DFT results

Formula  Space group  Theory  Bulk modulus [GPa]  measured
Tb4Pt3Zn  Pm  DFT-r2SCAN  97  -
Ba3Sc4O9  R-3  DFT-r2SCAN  132  -
KRuP  P4/nmm  DFT-r2SCAN  21  -
CuCdVO4  Cmcm  r2SCAN+U+rVV10  124  -
Pu6ZrO12  R-3  DFT-r2SCAN  161  -
Ti63Al  Fmm2  DFT-r2SCAN  118  -
RbCa2As5  Cmc21  r2SCAN+rVV10  41  -
In4Sb2S9  P21/m  r2SCAN+rVV10  33  -
AgGe63  P-43m  DFT-r2SCAN  69  -
PaAl3  P63/mmc  DFT-r2SCAN  102  -
BaSiP2  I-42d  r2SCAN+rVV10  60  -
HfTiAl  P63/mmc  DFT-PBEsol  120  -
NbRh  P4/mmm  DFT-r2SCAN  237  -
SmThN2  R-3m  DFT-r2SCAN  168  -
HgGaAlO4  Imma  DFT-r2SCAN  181  -
KAlSb4  Pnma  r2SCAN+rVV10  26  -
Cs8Cd8In7TiF48  P-1  DFT-r2SCAN  35  -
columbite-type zinc metavanadate  -  DFT-r2SCAN  161  ZnV2O6 (monoclinic ambient phase, C2/m): bulk modulus 129 GPa (300 K, high-pressure synchrotron powder XRD)
Rb3BP2  C2/c  r2SCAN+rVV10  20  -
La5Sb4I  Immm  r2SCAN+rVV10  55  -
Ba2NF  R-3m  DFT-r2SCAN  52  -
RbGaSn3  I4mm  r2SCAN+rVV10  40  -
Nd4ZnTe3  Cmmm  r2SCAN+rVV10  60  -
Hf4BN3  Cmcm  DFT-r2SCAN  258  -